crystal, symmetry, experimental value, method, remark, total magnetic moment per atom [Bohr magnetons per atom]
Heusler Ni2MnSn, No. 225, saturation moment per atom = 0.97 μB (low-temperature magnetization), r2SCAN+D3, -, 1.10
kosmochlor (NaCrSi2O6), -, -, DFT (r2SCAN), -, 0.30
Ba2GdInTe5, Cmc21, -, AM05, -, 0.78
δ3-molybdenum mononitride, -, -, rev-vdW-DF2, -, 0.00
orthorhombic molybdenum(III) bromide (MoBr3), No. 59, -, SCAN, in its own antiferromagnetic order, 0.00
Bi2MnTe4, R-3m, -, BEEF-vdW, in its own antiferromagnetic order, 0.00
rock-salt VO, Fm-3m, -, BLYP, in its own antiferromagnetic order, 0.00
perovskite gadolinium manganite, -, -, AM05, -, 0.60
cubic uranium trialuminide (UAl3), No. 221, -, vdW-DF2, in its own antiferromagnetic order, 0.00
Ba2YCu3O7, Pmmm, -, HSEsol, -, 0.01
hexagonal Nd3Ni13B2, No. 191, "Nd3Ni13B2 (phase not stated): saturation moment per atom = 0.381 μB (4.2 K, at 9 T)", DFT (LDA), 4f moments left out, 0.04
UAs2, P4/nmm, -, hybrid DFT (HSE06), in its own antiferromagnetic order, 0.00
calcite-type iron(II) carbonate, -, -, PBE0, in its own antiferromagnetic order, 0.00
rhombohedral Sr3Cr2O8, No. 166, "Sr3Cr2O8 (monoclinic, orbitally ordered, C2/c): saturation moment per atom = 0.1515 μB (single crystal, in a saturating field, 1.5 K, pulsed high-field magnetisation)", r2SCANh, -, 0.15
L21 Ru2VGe, -, -, r2SCAN+rVV10, -, 0.25
CoTiO3, R-3, -, AM05, -, 0.60
rock-salt chromium(III) nitride, -, -, revTPSS, in its own antiferromagnetic order, 0.00
L21 Ni2MnIn, -, saturation moment per atom = 1.11 μB (L2_1), DFT (r2SCAN), -, 1.23
C15 YFe2, No. 227, saturation moment per atom = 0.97 μB, MS2, -, 1.17
Pd, Fm-3m, -, vdW-DF-cx, -, 0.09
trigonal Mn4Nb2O9, No. 165, -, PBE+D3, D3 may have made this false; in its own antiferromagnetic order, 0.00
hexagonal Y5Pb3, No. 193, -, hybrid DFT (HSE06), -, 0.00
chalcopyrite manganese germanium phosphide, -, -, HSEsol, in its own antiferromagnetic order, 0.00
NdFeO3, Pnma, -, optB86b-vdW, in its own antiferromagnetic order; 4f moments left out, 0.00
cubic MnPd, No. 221, -, DFT-PBEsol, in its own antiferromagnetic order, 0.00
fluorite-type lanthanum dihydride, No. 225, -, revTPSS, -, 0.00
tetragonal EuIr2Si2, No. 139, -, BEEF-vdW, -, 1.37
LiNiPO4, Pnma, -, vdW-DF-cx, in its own antiferromagnetic order, 0.00
NiSO4, Cmcm, -, BEEF-vdW, in its own antiferromagnetic order, 0.00
orthorhombic Eu3Sb4S9, No. 62, -, hybrid DFT (HSE06), -, 1.31
orthorhombic dicobalt silicide, -, -, MS2, in its own antiferromagnetic order, 0.00
Heusler Co2TiSn, No. 225, "net moment = 0.492 μB/atom (at 5 K, by SQUID magnetometry, on a polycrystal)", vdW-DF2, -, 0.50